| formula | symmetry | system | functional | remark | result | experiment |
|---|---|---|---|---|---|---|
| Mg2C | Fm-3m | -0.75% biaxial strain in the (001) plane | r2SCAN | - | hole mass (harmonic mean over directions) 0.679 m_e; energy relative to the unstrained cell 1.453 meV/atom; mean in-plane stress, positive in tension -2.344 GPa | - |
| Zn4Si3GeO12 | P-1 | at 5 GPa | HSE06 | - | longest distance from O to its first shell of neighbours 2.151 Å; change in volume -1.800 % | - |
| Ca$_{3}$SiO | Imma, #74 | uniaxial strain ∥ [100]: +1% | HSEsol | - | calculated smallest direct gap 0.525 eV | unstrained Ca3SiO (Imma): band gap 0.87 eV (powder, diffuse reflectance) |
| C$_{13}$H$_{10}$N$_{4}$Te$_{5}$ | C2, #5 | biaxial ε$_{∥}$ = +1.5%, (010) plane | HSE06+D3 | - | calculated smallest direct gap 2.087 eV | - |
| scandium niobium oxide (ScNb$_{2}$O$_{6}$) | P2$_{1}$, #4 | - | r2SCAN | - | density 5.061 g/cm³; mean distance to the nearest neighbour 1.988 Å; lattice constant a 5.722 Å; lattice constant b 4.763 Å; lattice constant c 7.889 Å; β of the conventional cell 94.31 ° | - |
| W$_{2}$CrSe$_{4}$Te$_{2}$ | P3m1, #156 | - | rev-vdW-DF2 | - | hole mass (harmonic mean over directions) 1.528 m_e | - |
| lutetium oxide (Lu$_{3}$O) | R$\bar{3}$c, #167 | - | PBEsol | - | formation energy -1.44 eV/atom | - |
| magnesium lead mercury selenide (Mg$_{2}$PbHg$_{4}$Se$_{7}$) | R3m, #160 | at 1 GPa | HSE06 | - | change in volume -2.032 % | - |
| BiTe | P4/mmm | - | RPA@r2SCAN | - | formation energy -0.03 eV/atom | BiTe (P-3m1): formation enthalpy -34 kJ/mol, or -0.1762 eV/atom (298 K, EMF of concentration cells) |
| Na3CrCl6 | P-31c | - | PBEsol | - | lowest optical phonon at the zone centre (negative if imaginary) 37.05 cm⁻¹ | - |
| C3H3IN2O3 | P21/m | - | LDA | doubtful | hole mass (harmonic mean over directions) 1.698 m_e | - |
| Ru-Cu-Al compound Ru$_{2}$CuAl$_{4}$ | R$\bar{3}$m, #166 | - | SevenNet-0 (machine-learned potential) | - | shear modulus (Hill average) 41.32 GPa; Young's modulus (Hill average) 113.6 GPa; elastic constant C11 231.4 GPa; elastic constant C12 139.6 GPa; elastic constant C13 105.7 GPa; elastic constant C33 208.2 GPa | - |
| Nb-V-Fe compound NbVFe$_{6}$ | P$\bar{6}$m2, #187 | - | MACE-MPA-0 (machine-learned potential) | without LO-TO splitting | highest zone-center phonon frequency 221 cm-1 | - |
| GaBr$_{2}$I | C2/m, #12 | at 2 GPa | r2SCAN+D3(BJ) | - | volume 32.4 Å³/atom | - |
| Ti-W-Cu compound TiW$_{2}$Cu | P4mm, #99 | - | vdW-DF3-opt2 | - | volume 14.8 Å³/atom | - |
| SrCa3MgIn3 | R-3m | R-3m order with 50% unlike pairs | PBEsol | - | density of states within about 0.4 eV of the Fermi level 0.537 states/eV per atom; highest zone-centre vibration of the computed cell 195.7 cm⁻¹; energy relative to the R3m order with 50% unlike pairs 5.313 meV/atom | - |